Calculated properties

According to vdW-DF-cx, Nb4InC2Se in P-6m2 (remark: doubtful: it includes the strain energy of another functional's geometry) has a formation energy of -0.64 eV atom⁻¹.

According to MACE-MPA-0 (machine-learned potential), PtSiGe in Pmn2_1 has a formation energy of -0.42 eV atom⁻¹.

At the DFT (PBEsol) level, NbCoP in P-62m shows a formation energy of -0.94 eV atom⁻¹.

According to hybrid DFT (HSE06), YTi2TaO8 in I-4m2 (remark: doubtful: it includes the strain energy of another functional's geometry) has a formation energy of -3.19 eV atom⁻¹.

According to PET-MAD-S 1.6 (machine-learned potential), ordered Cd0.25Zn0.75Te in Amm2 has a formation energy of -0.58 eV atom⁻¹.

At the TM level, MgPb3S4 in C2/m (remark: doubtful: it includes the strain energy of another functional's geometry) shows a formation energy of -0.80 eV atom⁻¹.

According to vdW-DF, Cs3KAg2P2 in Pm has a formation energy of -0.51 eV atom⁻¹.

At the mBEEF level, TiAuB in P-3m1 shows a formation energy of -0.68 eV atom⁻¹.

At the HSE06+D3(BJ) level, ZrMoS4 in R3m shows a formation energy of -1.25 eV atom⁻¹.

According to DFT-LDA, Sc2SiGeSe6 in R3 has a formation energy of -1.03 eV atom⁻¹.

According to DFT-LDA, ScIr2RhB2 in Cmmm (remark: doubtful: it includes the strain energy of another functional's geometry) has a formation energy of -0.68 eV atom⁻¹.

At the PET-OMAD-S (machine-learned potential) level, Au2GeSe2Te in Imm2 shows a formation energy of 0.01 eV atom⁻¹.

At the PET-OMat-S (machine-learned potential) level, CaSc2Ir3 in P4/mmm shows a formation energy of -0.74 eV atom⁻¹.

According to DFT (r2SCAN), RbMgTeI in P3m1 has a formation energy of -1.36 eV atom⁻¹.

According to vdW-DF2, TaVMoRh in F-43m has a formation energy of -0.21 eV atom⁻¹.

According to vdW-DF3-opt2, K3AuC4N4 in R3c has a formation energy of -0.21 eV atom⁻¹.

At the WC level, Mo4CoSi in I422 (remark: doubtful: it includes the strain energy of another functional's geometry) shows a formation energy of -0.20 eV atom⁻¹.

At the hybrid DFT (HSE06) level, Ca2ScIO6 in R3 shows a formation energy of -2.20 eV atom⁻¹.

At the DFT (r2SCAN) level, Ti3NiN in Cmcm shows a formation energy of -1.07 eV atom⁻¹.

According to AM05, NbPdGe in P-62m has a formation energy of -0.53 eV atom⁻¹.

At the DFT (r2SCAN) level, SrS2 in I4/mcm shows a formation energy of -1.65 eV atom⁻¹.

At the hybrid DFT (HSE06) level, TiAg in Pmma shows a formation energy of 0.05 eV atom⁻¹. In the lab, TiAg (P4/nmm) shows a formation enthalpy of -3.199 kJ/mol (powder, direct synthesis calorimetry).

According to hybrid DFT (HSE06), Hf2PtH2 in I4/mmm has a formation energy of -0.75 eV atom⁻¹.

According to hybrid DFT (HSE06), NiZn2Si in I4/mmm has a formation energy of -0.03 eV atom⁻¹.